When Ta₂NbMn₃Co₃Ga₃ (space group Imm2, no. 44) is calculated with r2SCAN, the volume is 12.8 Å³/atom.

We ran PBEsol on In₄GaP₃As₂ (space group R3m, no. 160) and found that its volume is 25.4 Å³/atom.

We ran HSE06 on Li₂CuAsS₄ (space group I4̄2m, no. 121) and found that its volume is 19.4 Å³/atom.

We ran PBEsol on Ca₂RhAgGa (space group Imm2, no. 44) and found that its volume is 21.5 Å³/atom.

We ran r2SCAN+rVV10 on In₂Ga₂P₂SbAs (space group P2, no. 3) and found that its volume is 25.4 Å³/atom.

We ran PET-OMat-S (machine-learned potential) on LaPdIn₂Si (space group Imm2, no. 44) and found that its volume is 22.6 Å³/atom.

When CdZn₂S₂Se (space group Imm2, no. 44) is calculated with Stillinger-Weber (force field), the volume is 22.4 Å³/atom.

We ran MACE-MPA-0 (machine-learned potential) on Mg3BN3 (space group P4/mmm) and found that its volume is 10.9 Å³/atom. Experiment gives Mg3BN3 (P63/mmc) a volume of 12.46 Å³/atom (diffraction).

We ran rVV10 on Zr4SSe7 (space group P3m1) and found that its volume is 25.7 Å³/atom.

When HgCd₃O₄ (space group Pmmm, no. 47) is calculated with PBEsol, the volume is 13.2 Å³/atom.

When CsYRuH₆ (space group F4̄3m, no. 216) is calculated with r2SCAN, the volume is 12.8 Å³/atom.

When Hg2SSe (space group P-4m2) is calculated with WC, the volume is 27.4 Å³/atom.

When SnSi7 (space group I-42m) (-3% biaxial strain in the (001) plane) is calculated with r2SCAN, the volume is 20.8 Å³/atom.

We ran PBEsol on B₄P₃Sb (space group Amm2, no. 38) (uniaxially strained by +1.5% along [001]) and found that its volume is 13.2 Å³/atom.

We ran AM05 on Ga₄As₂PSb (space group I4̄, no. 82) and found that its volume is 24.0 Å³/atom.

When Au₂SiS₃ (space group Cc, no. 9) is calculated with r2SCAN-L, the volume is 22.1 Å³/atom.

When Co₄PtNi (space group P6/mmm, no. 191) (pressure: 6 GPa) is calculated with HSE06, the volume is 11.7 Å³/atom.

When V₂Te (space group I4/mmm, no. 139) is calculated with PET-OMat-S (machine-learned potential), the volume is 16.3 Å³/atom.

When Al₂NP (space group P4̄m2, no. 115) (uniaxially strained by -2.4% along [100]) is calculated with LDA, the volume is 14.4 Å³/atom.

We ran r2SCAN on Ir₃Ru (space group Pm3̄m, no. 221) and found that its volume is 14.0 Å³/atom.

We ran r2SCAN+SOC on In₄AuCu (space group I422, no. 97) and found that its volume is 20.8 Å³/atom.

When V₃PdCu (space group Fmm2, no. 42) is calculated with vdW-DF2, the volume is 14.4 Å³/atom.

We ran r2SCAN+D3(BJ)-ATM on FrRb₂TaO₄ (space group I4̄2m, no. 121) and found that its volume is 23.5 Å³/atom.

We ran MACE-MPA-0 (machine-learned potential) on Sn3Si5 (space group R3m) and found that its volume is 25.7 Å³/atom.